First-principles data

Crystal & Space group & System & Theory & Remark & V/N [A^3/atom] & experiment \\
\hline
Ta$_{11}$Cr & Cmmm & - & MACE-MPA-0 (machine-learned potential) & - & 18 & - \\
Ru2CoAl3 & P4/mmm & - & MACE-MPA-0 (machine-learned potential) & - & 13 & - \\
rhombohedral S & R-3 & +0.75% biaxial strain in the (0001) plane & PET-OMAD-S+D3(BJ) (machine-learned potential) & doubtful: it relaxed to a cell whose proportions differ from the given one's by over 8% & 20 & unstrained S (R-3): volume = 23.56 Å³/atom (183 K, diffraction) \\
Au$_{3}$AgIn$_{3}$Sb$_{2}$ & I-4m2 & -2% (110) biaxial strain & PET-OMAD-S (machine-learned potential) & - & 23 & - \\
C$_{4}$H$_{6}$Cl$_{10}$Ge$_{4}$ & P-1 & - & rVV10 & - & 19 & - \\
NaYbO2 & R-3m & - & GGA-PBEsol & - & 13 & - \\
Ba$_{3}$Ag$_{2}$P$_{4}$ & C2/m & - & HSE & - & 25 & - \\
SrPbHf$_{2}$O$_{6}$ & Imm2 & +0.75% (100) biaxial strain & HSE & - & 14 & - \\
Y4SnAsS2 & P2/m & - & GGA-PBEsol & - & 23 & - \\
NaBa$_{2}$O$_{6}$At & Fm-3m & -2.4% strain applied along the [001] axis & PET-MAD-S 1.6 (machine-learned potential) & - & 15 & - \\
MgCd3O4 & Cmmm & Immm order & GGA-PBEsol & - & 12 & - \\
C$_{4}$H$_{6}$AuF$_{6}$N$_{2}$P & Pa-3 & -1% strain applied along the [110] axis & r2SCAN+D3(BJ) & - & 11 & unstrained C4H6AuF6N2P (Pa-3): volume = 11.80 Å³/atom (90 K, diffraction) \\
HfGeSi2O8 & Pm & - & GGA-PBEsol & - & 9 & - \\
CH$_{4}$N$_{2}$S (thiourea) & P2$_{1}$/c & - & rVV10 & - & 12 & volume = 11.88 Å³/atom (diffraction) \\
CdCr$_{2}$VO$_{6}$ & R3 & +1% strain applied along the [11-20] axis & GGA-PBEsol & - & 10 & - \\
V$_{7}$Si & I4/mmm & - & GGA-PBEsol & - & 13 & - \\
BiInSe3 & R3m & - & LDA & - & 26 & - \\
Cd4SSe3 & Cmmm & - & r²SCAN & - & 22 & - \\
beta-CuCNS & R3m & -1.6% strain applied along the [11-20] axis & r²SCAN & - & 17 & unstrained CuCNS (Pbca): volume = 16.53 Å³/atom (diffraction) \\
Ba$_{2}$In$_{7}$Sn & P-4m2 & at a pressure of 1 GPa & GGA-PBEsol & - & 29 & - \\
YNbSe4 & C2/c & +0.75% biaxial strain in the (100) plane & r²SCAN & - & 25 & - \\
Ag$_{2}$Zn$_{2}$AlGaTe$_{6}$ & P1 & - & PET-OMAD-S+D3(BJ) (machine-learned potential) & - & 28 & - \\
Nb$_{12}$MoW$_{3}$ & I4/mmm & +1% (001) biaxial strain & GGA-PBEsol & - & 17 & - \\
SrCuPb & P63/mmc & - & HSEsol & doubtful: it relaxed to a cell whose proportions differ from the given one's by over 8% & 27 & - \\
Mo₂VReS₈ & Imm2 & (010) biaxial strain, ε = -2.4% & PET-OMat-S+D3(BJ) (machine-learned potential) & - & 17 & - \\
Rb$_{2}$SiSb$_{2}$ & Ibam & -0.5% (010) biaxial strain & r2SCAN+D3(BJ)-ATM & - & 38 & - \\
4H-tin disulfide & - & +2% strain applied along the [11-20] axis & rev-vdW-DF2 & - & 23 & - \\
TiFe$_{2}$Al & P4/mmm & - & EAM (force field) & - & 14 & - \\
CdHgZnSe$_{3}$ & P3m1 & - & Stillinger-Weber (force field) & - & 26 & - \\
1T-SnSe2 & P-3m1 & - & rVV10 & - & 27 & volume = 25.74 Å³/atom (diffraction) \\
WIrNi$_{2}$ & I4/mmm & - & GGA-PBEsol & - & 13 & - \\
AlTa$_{2}$W$_{8}$ & C2/m & - & HISS & - & 16 & - \\